Computed values

[PBEsol] orthorhombic AlNi2 (space group No. 62): computed E_g = 0.00 eV
[r2SCAN+D3(BJ)] monoclinic Sb2STe2 (space group No. 10): E_form = -0.16 eV/atom
[PBEsol] orthorhombic PtU (space group No. 63), +2.4% (001) biaxial strain (remark: doubtful: a label or description may not fit the structure that was computed): total magnetic moment per atom = 0.54 μ_B/atom; vs experiment: unstrained PtU (CrB type, Cmcm): saturation moment per atom 0.1 μB (approximate, magnetization)
[HSE06] trigonal CuRh5 (space group No. 164): E_form = 0.03 eV/atom
[r2SCAN+rVV10] monoclinic Mn2GeCl6 (space group No. 12), magnetic moments in a 90° spiral: total magnetic moment per atom = 0.00 μ_B/atom
[PBEsol+D3] rhombohedral NaRb4H5 (space group No. 166) (remark: doubtful: it includes the strain energy of another functional's geometry): E_form = -0.29 eV/atom
[SOGGA] tetragonal FeCaSrBaSe6 (space group No. 131): total magnetic moment per atom = 0.26 μ_B/atom
[r2SCAN] monoclinic TaLaBa2O6 (space group No. 12), +1% uniaxial strain parallel to [100]: largest La–ligand distance in the first coordination shell = 2.403 Å, mean transverse strain ε_trans = -0.291 %
[PBEsol] monoclinic Cu5Pd4 (space group No. 12): density of states within about 0.2 eV of the Fermi energy = 0.439 states/eV per atom
[PBEsol] TaNbNi2Si2 (space group Pmn21), at 4 GPa: density of states within about 0.4 eV of the Fermi energy = 0.576 states/eV per atom
[HSE06] trigonal Al2InP2As (space group No. 156): computed lowest direct bandgap = 1.641 eV, hole eff. mass (directional harmonic avg.) = 0.295 m_e
[HSE06] tetragonal ScCuTe2 (space group No. 122): average volume per atom = 30.8 Å3/atom
[HSE12s] monoclinic TaHfCr2C2N2 (space group No. 12): total magnetic moment per atom = 0.63 μ_B/atom
[PBEsol] cubic Co2ReSi (space group No. 225): density of states within about 0.2 eV of the Fermi energy = 1.725 states/eV per atom, mean Fermi speed = 1.563 10⁵ m/s, spin polarization near E_F = -45.54 %, highest spin moment of any atom = 0.978 Bohr magnetons
[LDA] Sc3PtNi2 (space group P4/mmm): average volume per atom = 15.5 Å3/atom
[PBEsol+U] GdCo2Ge2 (space group I4/mmm), +3% shear strain between [001] and [100]: total magnetic moment per atom = 0.00 μ_B/atom
[SevenNet-l3i5 (machine-learned potential)] HfZr4C4N (space group I4/mmm): E_form = -1.09 eV/atom
[PBEsol] TiCo6Ge6 (space group P6/mmm): density of states within about 0.4 eV of the Fermi energy = 0.785 states/eV per atom, Hill-averaged shear modulus G_H = 112.2 GPa, isotropic Young's modulus in the Voigt–Reuss–Hill (VRH) scheme = 282.2 GPa, elastic stiffness constant C11 = 327.0 GPa, elastic stiffness constant C12 = 98.68 GPa, elastic stiffness constant C13 = 121.2 GPa
[PET-OMAD-S (machine-learned potential)] tetragonal ZnAgPtPd (space group No. 139) (remark: without LO-TO splitting): highest Γ-point phonon frequency = 220 cm⁻¹
[MACE-MPA-0 (machine-learned potential)] tetragonal ZrPt8 (space group No. 139): elastic stiffness constant C44 = 95.59 GPa, Poisson's ratio (Hill) = 0.360, longitudinal sound speed in the polycrystalline material = 4.233 km/s, isotropic aggregate V_S = 1.980 km/s, Debye temperature from elastic constants = 262.8 K
[MVS] orthorhombic Ir4V2Ti2ScY (space group No. 21): density of states within about 0.2 eV of the Fermi energy = 0.712 states/eV per atom
[r2SCAN] CoPdO2 delafossite, +1% uniaxial strain parallel to [0001]: lattice parameter a = 2.818 Å, unit cell dimension c = 17.93 Å, calculated density = 7.974 g/cm3, mean NN distance = 1.925 Å, shortest Pd–X distance (X in the first shell) = 2.016 Å, largest Pd–ligand distance in the first coordination shell = 2.016 Å; vs experiment: unstrained CoPdO2 (delafossite 3R, R-3m): a = 2.831, c = 17.746 Å (hexagonal setting, powder X-ray diffraction)
[r2SCAN] rhombohedral Sc2CoO (space group No. 166), -1% uniaxial strain parallel to [0001]: density of states within about 0.2 eV of the Fermi energy = 0.689 states/eV per atom, mean Fermi speed = 3.024 10⁵ m/s, E(ε) − E(0) = 0.764 meV/atom, uniaxial normal stress (compression negative) = -2.133 GPa
[HSE06] hexagonal Cd3S2Se (space group No. 186): computed lowest direct bandgap = 1.783 eV